Ag₂ZnCrF₇ (Imma, No. 74)
functional: PBE+U
cell volume per atom: 14.1 A^3/atom

indium bismuthide (InBi) (P6₃/mmc, No. 194)
functional: DFT-PBEsol
cell volume per atom: 30.0 A^3/atom
measured: InBi (P4/nmm): volume 29.88 Å³/atom (diffraction)

Zr₂GeO₆ (P3̄m1, No. 164)
functional: DFT-PBE
cell volume per atom: 10.6 A^3/atom

rutile (titanium dioxide), +1.5% biaxial strain in the (110) plane
functional: PET-MAD-S 1.6 (machine-learned potential)
cell volume per atom: 10.7 A^3/atom
measured: unstrained TiO2 (P42/mnm): volume 10.39 Å³/atom (diffraction)

SrSb2Ta2O9 (I4/mmm), at 4 GPa
functional: DFT-r2SCAN
cell volume per atom: 12.6 A^3/atom

TlAlAs2 (P4/mmm)
functional: revPBE
cell volume per atom: 24.1 A^3/atom

Sn₉Si₇ (Cm, No. 8), +3.6% biaxial strain in the (001) plane
functional: DFT-PBEsol
cell volume per atom: 28.8 A^3/atom

Lu2Si2O7 (C2/m)
functional: r2SCAN+rVV10
cell volume per atom: 12.4 A^3/atom
measured: volume 12.51 Å³/atom (293 K, diffraction)

Mo2SSe3 (P-3m1)
functional: GFN1-xTB (tight binding)
remark: doubtful: it relaxed to a cell whose proportions differ from the given one's by over 8%
cell volume per atom: 19.7 A^3/atom

wurtzite indium nitride (P6₃mc, No. 186)
functional: DFT-PBE
cell volume per atom: 16.1 A^3/atom
measured: volume 15.39 Å³/atom (diffraction)

hcp Ru (P63/mmc)
functional: DFT-r2SCAN
cell volume per atom: 13.6 A^3/atom
measured: volume 13.55 Å³/atom (diffraction)

Na₄Co₄PAs₃ (Pmm2, No. 25)
functional: PET-OMat-S (machine-learned potential)
cell volume per atom: 17.4 A^3/atom

LiVF3 (R-3), +1% biaxial strain in the (0001) plane
functional: DFT-PBEsol
cell volume per atom: 10.3 A^3/atom

Cr₄S₃Se₃ (R3, No. 146), +1.6% uniaxial strain along [0001]
functional: DFT-PBEsol
cell volume per atom: 17.1 A^3/atom

InAgO (Cmme)
functional: PBE+D3
cell volume per atom: 19.2 A^3/atom

MnAsTe₃ (C2/m, No. 12)
functional: rev-vdW-DF2
cell volume per atom: 27.3 A^3/atom

In₃AlN₂Sb₂ (Cmm2, No. 35), at 2 GPa
functional: DFT-r2SCAN
cell volume per atom: 21.6 A^3/atom

zinc-blende GaP (F-43m), +2.4% biaxial strain in the (001) plane
functional: r2SCAN+D3(BJ)
cell volume per atom: 20.8 A^3/atom
measured: unstrained GaP (F-43m): volume 20.24 Å³/atom (diffraction)

CdZnSe2 (P-4m2)
functional: Stillinger-Weber (force field)
cell volume per atom: 25.1 A^3/atom

SrSc2TiO6 (R32)
functional: rigid-ion Morse (force field)
cell volume per atom: 12.8 A^3/atom

HfZr₂NbO₈ (P4̄2m, No. 111), at 7.5 GPa
functional: PET-OMat-S (machine-learned potential)
cell volume per atom: 10.8 A^3/atom

HfZrTi₂O₈ (Pm, No. 6)
functional: DFT-r2SCAN
cell volume per atom: 10.8 A^3/atom

Cs₂PbO₃ (Cmcm, No. 63), +3% biaxial strain in the (001) plane
functional: DFT-PBEsol
cell volume per atom: 23.2 A^3/atom

In₂PtBi₂ (C2/c, No. 15), +1.2% biaxial strain in the (001) plane
functional: DFT-PBE
cell volume per atom: 26.8 A^3/atom

ZrNbC₂ (R3̄m, No. 166)
functional: DFT-PBE
cell volume per atom: 12.1 A^3/atom

CoCuTe₄ (P2₁/c, No. 14), +3% biaxial strain in the (001) plane
functional: DFT (LDA)
cell volume per atom: 22.0 A^3/atom

Ge5SSe4 (R-3m)
functional: DFT-PBE
cell volume per atom: 22.3 A^3/atom

La₃ReO₈ (Cmcm, No. 63), +0.5% uniaxial strain along [100]
functional: DFT-PBEsol
cell volume per atom: 13.8 A^3/atom
measured: unstrained La3ReO8 (P21/m): volume 13.90 Å³/atom (diffraction)

β-Si3N4 (P63/m), at 2.5 GPa
functional: DFT-PBEsol
cell volume per atom: 10.4 A^3/atom
measured: Si3N4 (P63/m) at ambient pressure: volume 10.40 Å³/atom (295 K, diffraction)

KLiH₂Se₂ (P4̄m2, No. 115)
functional: MACE-MPA-0 (machine-learned potential)
cell volume per atom: 24.4 A^3/atom

La₂PtZnGe₂ (P6̄m2, No. 187)
functional: PET-OMAD-S (machine-learned potential)
cell volume per atom: 22.5 A^3/atom

tungsten trioxide (WO₃) (P4̄2₁m, No. 113)
functional: CHGNet 0.3.0 (machine-learned potential)
cell volume per atom: 14.5 A^3/atom
measured: WO3 (P21/c): volume 13.24 Å³/atom (diffraction)